First-principles data

monoclinic CaIn₂O₆Si [Cc], -1.2% biaxial strain parallel to (001) | DFT (r2SCAN) | strain energy Es: 2.368 meV/atom | direction-averaged in-plane stress σip (positive for tension): -2.145 GPa
tetragonal Al₂TaZn [I4/mmm] | SevenNet-l3i5 (machine-learned potential) | formation energy: -0.21 eV/atom
monoclinic gold(III) chloride [P2₁/c], at a pressure of 8 GPa | GW (G0W0 from r²SCAN) | calculated minimum direct band gap: 2.391 eV
KBaHgSb [F-43m] | DFT (PBEsol) | strong optical absorption onset E_onset at 10 μm⁻¹: 1.087 eV | reflectivity at 589 nm: 60.45 % | index of refraction at 589 nm: 3.303 | index of refraction at 193 nm: 0.649
tetragonal dimanganese boride [I4/mcm] | DFT (LDA) | density of states N(E) averaged over approximately EF ± 0.2 eV: 0.820 states/eV per atom
tetragonal Br₂Cl₂K₂Zn [I4/mmm] | DFT (r2SCAN) | calculated bandgap: 3.31 eV
Ta3Nb3In2 [I4mm] | AM05 (remark: doubtful: it includes the strain energy of another functional's geometry) | formation energy: -0.01 eV/atom
NbTe4 [P4/mcc] | AM05 (remark: doubtful: it includes the strain energy of another functional's geometry) | formation energy: -0.34 eV/atom
V3NbMn2 [P4/mmm] | DFT (PBEsol) | density of states N(E) averaged over approximately EF ± 0.2 eV: 0.702 states/eV per atom | Voigt–Reuss–Hill shear modulus: 67.12 GPa | VRH Young's modulus: 183.2 GPa | elastic stiffness coefficient c11: 393.8 GPa | elastic stiffness coefficient c12: 137.0 GPa | elastic stiffness coefficient c13: 184.5 GPa
PtZn2Ge [P63/mmc], -3% biaxial strain in the (0001) plane | DFT (LDA) | density of states N(E) averaged over approximately EF ± 0.2 eV: 0.221 states/eV per atom
orthorhombic GeOSr₃ [Pnma], [010] axis strained uniaxially by -2.4% | GW (G0W0 from r²SCAN) (remark: doubtful: the k-mesh, or the interpolation on it, may be too coarse) | calculated minimum direct band gap: 0.870 eV
CsCl-type IrTi, at a pressure of 8 GPa | DFT (PBEsol) | V/N: 14.2 Å³/atom; vs experimental value: IrTi (P4/mmm) at ambient pressure: volume 15.21 Å³/atom (diffraction)
rhombohedral CMgMn₂ [R3m] | DFT (PBEsol) | V/N: 11.9 Å³/atom
rhombohedral perovskite potassium niobate, -1.5% biaxial strain parallel to (112̄0) | DFT (PBEsol) (remark: doubtful) | hole conductivity effective mass (directional harmonic mean): 1.507 m0
orthorhombic Au₄GaY [Cmmm] | PET-OMat-S (machine-learned potential) | Voigt–Reuss–Hill shear modulus: 20.24 GPa | VRH Young's modulus: 57.08 GPa | Voigt-Reuss-Hill Poisson ratio ν_VRH: 0.410 | polycrystalline longitudinal sound velocity: 3.194 km s⁻¹ | vt (polycrystal): 1.247 km s⁻¹ | Debye temperature derived from elastic moduli: 154.7 K
hexagonal ReSe₂Te₂V [P6̄m2] | DFT (PBEsol) | density of states N(E) averaged over approximately EF ± 0.2 eV: 0.586 states/eV per atom | spin polarisation near the Fermi level: -26.68 % | largest single-site spin moment (m_max): 1.053 Bohr magnetons
tetragonal Hf₄MoPb₂W [P4/mmm] | MACE-MPA-0 (machine-learned potential) (remark: doubtful: it relaxed to a cell whose proportions differ from the given one's by over 8%) | Voigt–Reuss–Hill shear modulus: 39.66 GPa | VRH Young's modulus: 106.1 GPa | elastic stiffness coefficient c11: 203.9 GPa | elastic stiffness coefficient c12: 109.3 GPa | elastic stiffness coefficient c13: 97.44 GPa | elastic stiffness coefficient c33: 94.80 GPa
rhombohedral BiCsNa₂ [R3m] | hybrid DFT (HSE06) | formation energy: -0.42 eV/atom
rhombohedral HfSe₆TaZr [R3] | HSE06+D3(BJ) (remark: doubtful: it includes the strain energy of another functional's geometry) | formation energy: -1.28 eV/atom
cubic Cu₇Fe [Fm3̄m] | DFT (PBEsol) (remark: not the ground state) | bulk modulus: 166 GPa
rhombohedral Ba₂BiO₆Ta [R3̄], at a pressure of 6 GPa | DFT (PBEsol) | lowest zone-center optical phonon frequency (negative if imaginary): 26.47 cm^-1 | relative permittivity εr (electronic contribution, averaged over directions): 5.718 | directionally averaged long-wavelength refractive index: 2.391 | linear birefringence (e-ray index minus o-ray index): -0.031
monoclinic Ag₄Pd₂Ti [C2/m], [010] axis strained uniaxially by +0.5% | OFR2 | calculated bandgap: 0.00 eV
cubic silane [I4̄3m], -0.8% biaxial strain parallel to (111) | HSE06+D3 (remark: doubtful) | electron effective mass: 0.92 m0
monoclinic Br₅PSr₄ [C2/m] | DFT (PBEsol) | vt (polycrystal): 1.662 km s⁻¹ | Debye temperature derived from elastic moduli: 168.6 K